Simulation summary

PBEsol predicts that Al6MoNb (P4/mmm) (-1.5% [001] uniaxial strain) has a density of states within about 0.2 eV of the Fermi energy of 0.509 states/eV per atom, a total energy per atom referenced to zero strain of 2.678 meV atom⁻¹ and a σ_uniaxial (tensile > 0) of -3.656 GPa.
BEEF-vdW gives W2VSnS8 (Imm2) (-0.75% biaxial strain in the (010) plane) a calculated bandgap of 0.00 eV.
r2SCAN gives Ge7C (Pmm2) (+1% (010) biaxial strain) a d_max from Ge to its first coordination shell of 2.518 Å and a lattice strain Δd/d0 of the (010) planes of -0.380 %.
r2SCAN gives Sn3Cu2Ag2Pd5 (Imm2) (-2.4% [001] uniaxial strain) a lattice constant a of 4.015 Å, a b lattice parameter of 12.13 Å, a c-axis length of 8.005 Å, a volumetric mass density of 10.49 g/cm3, an average nearest-neighbour interatomic distance of 2.734 Å and a shortest Ag–X distance (X in the first shell) of 2.750 Å.
r2SCAN gives Ni3Te4 (C2/m) a formation energy from the elements of -0.20 eV per atom.
r2SCAN+D3(BJ) predicts that Al4ScY3O12 (Pm) has an atomic volume of 9.9 Å3/atom.
r2SCAN predicts that Sc3GeN2 (P6_3/mmc) (at 6 gigapascals) has a lattice constant a of 3.187 Å, a c-axis length of 18.50 Å, a volumetric mass density of 4.808 g/cm3 and an average nearest-neighbour interatomic distance of 2.298 Å.
HSE06 gives Al3Cu2Sc (P6/mmm) (at the lattice parameters of YCu2Al3) a calculated bandgap of 0.00 eV.
SevenNet-0 (machine-learned potential) gives OsAc2LiSe6 (Fm-3m) an atomic volume of 24.5 Å3/atom.
optB86b-vdW gives NbZrRuN2 (R3m) a density of states within about 0.2 eV of the Fermi energy of 0.565 states/eV per atom.
MACE-MPA-0 (machine-learned potential) predicts that ScBi3V2O9 (C2/m) has a lowest zone-center optical phonon frequency (negative if imaginary) of -166.6 1/cm.
PBEsol gives K2GeBr6 (I4/m) a calculated Eg^dir of 0.994 eV.
LDA gives hexagonal diamond Si (remark: without LO-TO splitting) a highest-frequency Γ mode without LO–TO splitting of 516 1/cm. As measured, it has a highest zone-centre phonon of 516 cm⁻¹ (4-layer polytype, powder, Raman at room temperature).
r2SCAN+rVV10 predicts that Au6PtCd (I4/mmm) has a calculated bandgap of 0.00 eV.
PBEsol gives RbLiCuSe2 (I-4m2) (remark: without LO-TO splitting) a highest-frequency Γ mode without LO–TO splitting of 396 1/cm.
PET-MAD-S 1.6 (machine-learned potential) predicts that Al3GaNb2 (R-3m) (remark: without LO-TO splitting) has a highest-frequency Γ mode without LO–TO splitting of 555 1/cm.